DFT results

Compound	Space group	Case	Theory	Remark	Result	measured
CoHf₂	Fm3̄m, #225	-	DFT-PBEsol	-	ρ_calc 12.11 g cm⁻³; mean distance to the closest neighbouring atom 2.645 angstrom; lattice parameter along the a axis 6.109 angstrom; average nearest-neighbor distance at the 4-coordinate Hf site 2.645 angstrom	-
PbSi7	Cm	-	DFT-PBEsol	-	ρ_calc 3.812 g cm⁻³; mean distance to the closest neighbouring atom 2.385 angstrom; lattice parameter along the a axis 14.71 angstrom; length of lattice vector b 3.932 angstrom; unit-cell parameter c 6.849 angstrom; ∠(a, c) of the conventional cell 117.4 degrees	-
Ta2O5	I4/mmm	-	DFT (LDA)	-	ρ_calc 5.656 g cm⁻³; mean distance to the closest neighbouring atom 1.897 angstrom; lattice parameter along the a axis 5.215 angstrom; unit-cell parameter c 9.540 angstrom; smallest separation between any tantalum atom and another atom 1.876 angstrom	Ta2O5 (orthorhombic): density = 8.02 g/cm³ (theoretical density)
cubic perovskite CsHgF₃	-	+1.2% biaxial strain in the (001) plane	DFT-PBEsol	-	ρ_calc 6.656 g cm⁻³; mean distance to the closest neighbouring atom 2.483 angstrom; minimum distance from Cs to its nearest neighbors 3.242 angstrom; longest Cs–neighbour distance in the first coordination sphere 3.277 angstrom; out-of-plane strain normal to (001) -0.928 %	-
BeLa3PS4	P-43m	+2% biaxial strain in the (001) plane	DFT-PBEsol	-	ρ_calc 4.258 g cm⁻³; mean distance to the closest neighbouring atom 2.455 angstrom; minimum distance from S to its nearest neighbors 2.098 angstrom; longest S–neighbour distance in the first coordination sphere 2.098 angstrom; out-of-plane strain normal to (001) -2.152 %	-
Pt₂Al₃	P3̄m1, #164	-	DFT-PBE	-	ρ_calc 9.606 g cm⁻³; mean distance to the closest neighbouring atom 2.531 angstrom; lattice parameter along the a axis 4.237 angstrom; unit-cell parameter c 5.238 angstrom; mean radius of the first coordination shell around the aluminum site 2.772 angstrom	a = 4.207, c = 5.173 Å (Ni2Al3 type, powder XRD with LaB6 standard); Pt2Al3 (phase not stated): density = 9.862 g/cm³ (phase stable below 1794 K, X-ray)
Nb₂CrCo₃	P6₃/mmc, #194	-	DFT-r2SCAN	-	ρ_calc 9.061 g cm⁻³; mean distance to the closest neighbouring atom 2.486 angstrom; lattice parameter along the a axis 4.814 angstrom; unit-cell parameter c 7.572 angstrom; average nearest-neighbor distance at the 6-coordinate Cr site 2.366 angstrom	-
Hf₂ZrCP	R3m, #160	-	DFT-r2SCAN	-	ρ_calc 9.476 g cm⁻³; mean distance to the closest neighbouring atom 2.399 angstrom; lattice parameter along the a axis 3.429 angstrom; unit-cell parameter c 25.35 angstrom; average nearest-neighbor distance at the 6-coordinate P site 2.554 angstrom	-
ordered MnVGe₀.₅Si₀.₅	P4mm, #99	-	DFT-PBEsol	not the ground state	ρ_calc 6.830 g cm⁻³; mean distance to the closest neighbouring atom 2.372 angstrom; lattice parameter along the a axis 3.427 angstrom; unit-cell parameter c 6.468 angstrom; mean radius of the first coordination shell around the manganese site 2.664 angstrom	-
TiMoN₂	Pmm2, #25	-	DFT-PBEsol	-	ρ_calc 7.443 g cm⁻³; mean distance to the closest neighbouring atom 2.128 angstrom; lattice parameter along the a axis 2.749 angstrom; length of lattice vector b 2.842 angstrom; unit-cell parameter c 4.906 angstrom; average nearest-neighbor distance at the 6-coordinate Ti site 2.133 angstrom	-
CuZnGaSb₂	Pmmm, #47	-	DFT-PBE	-	ρ_calc 6.660 g cm⁻³; mean distance to the closest neighbouring atom 2.727 angstrom; lattice parameter along the a axis 3.080 angstrom; length of lattice vector b 4.034 angstrom; unit-cell parameter c 8.871 angstrom; average nearest-neighbor distance at the 4-coordinate Ga site 2.854 angstrom	-
Cu₂AgZn	Fm3̄m, #225	-	DFT-PBE	-	ρ_calc 8.863 g cm⁻³; mean distance to the closest neighbouring atom 2.634 angstrom; lattice parameter along the a axis 6.083 angstrom; average nearest-neighbor distance at the 8-coordinate Cu site 2.634 angstrom	-
As₃SbSe₃Te₃	Pm, #6	-	PBE+D3(BJ)	-	ρ_calc 6.208 g cm⁻³; mean distance to the closest neighbouring atom 2.718 angstrom; lattice parameter along the a axis 6.941 angstrom; length of lattice vector b 3.976 angstrom; unit-cell parameter c 9.649 angstrom; ∠(a, c) of the conventional cell 103.9 degrees	-
In2Al2SbAs3	Pm	-	DFT (LDA)	-	ρ_calc 4.961 g cm⁻³; mean distance to the closest neighbouring atom 2.507 angstrom; lattice parameter along the a axis 5.960 angstrom; length of lattice vector b 4.213 angstrom; unit-cell parameter c 8.401 angstrom; ∠(a, c) of the conventional cell 90.20 degrees	-
cubic cesium antimonide	-	-1% uniaxial strain along [110]	DFT-PBE	-	ρ_calc 4.272 g cm⁻³; mean distance to the closest neighbouring atom 4.027 angstrom; minimum distance from Cs to its nearest neighbors 4.026 angstrom; longest Cs–neighbour distance in the first coordination sphere 4.045 angstrom; average transverse strain 0.349 %	unstrained Cs3Sb (cubic, Fm-3m): density = 4.4 g/cm³
SrPbSn2O6	P4/mmm	-	DFT-PBEsol	-	ρ_calc 7.738 g cm⁻³; mean distance to the closest neighbouring atom 2.200 angstrom; lattice parameter along the a axis 4.070 angstrom; unit-cell parameter c 8.140 angstrom; average nearest-neighbor distance at the 6-coordinate Sn site 2.035 angstrom	-
ordered Sc₀.₆In₀.₄N	C2/m, #12	-	DFT-PBE	-	ρ_calc 5.938 g cm⁻³; mean distance to the closest neighbouring atom 2.257 angstrom; lattice parameter along the a axis 10.77 angstrom; length of lattice vector b 3.255 angstrom; unit-cell parameter c 7.925 angstrom; ∠(a, c) of the conventional cell 119.0 degrees	-
AuBiTe₂	P3m1, #156	-	DFT-PBEsol	-	ρ_calc 7.744 g cm⁻³; mean distance to the closest neighbouring atom 2.801 angstrom; lattice parameter along the a axis 4.580 angstrom; unit-cell parameter c 7.803 angstrom; mean radius of the first coordination shell around the tellurium site 2.865 angstrom	-
K₂AgCoF₆	Fm3̄m, #225	+0.5% biaxial strain in the (001) plane	DFT-PBE	-	ρ_calc 3.778 g cm⁻³	-
VWO₅	I4mm, #107	-	DFT (LDA)	-	ρ_calc 4.699 g cm⁻³; mean distance to the closest neighbouring atom 1.791 angstrom; lattice parameter along the a axis 5.025 angstrom; unit-cell parameter c 8.812 angstrom; average nearest-neighbor distance at the 5-coordinate V site 1.798 angstrom	-
MgGeSi₂O₇	C2, #5	-	DFT-PBE	-	ρ_calc 3.770 g cm⁻³; mean distance to the closest neighbouring atom 1.696 angstrom; lattice parameter along the a axis 6.441 angstrom; length of lattice vector b 8.093 angstrom; unit-cell parameter c 4.609 angstrom; ∠(a, c) of the conventional cell 103.6 degrees	-
ordered LiTa₀.₅Nb₀.₅Se₃	R3, #146	-	DFT-PBE	-	ρ_calc 5.511 g cm⁻³; mean distance to the closest neighbouring atom 2.527 angstrom; lattice parameter along the a axis 6.539 angstrom; unit-cell parameter c 18.59 angstrom; average nearest-neighbor distance at the 4-coordinate Se site 2.666 angstrom	-
TlAlSe₂	I4/mcm, #140	-	DFT (LDA)	-	ρ_calc 6.688 g cm⁻³; mean distance to the closest neighbouring atom 2.585 angstrom; lattice parameter along the a axis 7.862 angstrom; unit-cell parameter c 6.254 angstrom; average nearest-neighbor distance at the 4-coordinate Al site 2.405 angstrom	a = 8.131, c = 6.325 Å
BaTiO₃ (barium titanate)	Amm2, #38	-	DFT-PBEsol	-	ρ_calc 6.028 g cm⁻³; mean distance to the closest neighbouring atom 2.070 angstrom; lattice parameter along the a axis 3.961 angstrom; length of lattice vector b 5.684 angstrom; unit-cell parameter c 5.707 angstrom; smallest separation between any titanium atom and another atom 1.866 angstrom	a = 3.99, b = 5.669, c = 5.682 Å (diffraction, on the paper's own axes); BaTiO3 (P4mm): density = 5.9 g/cm³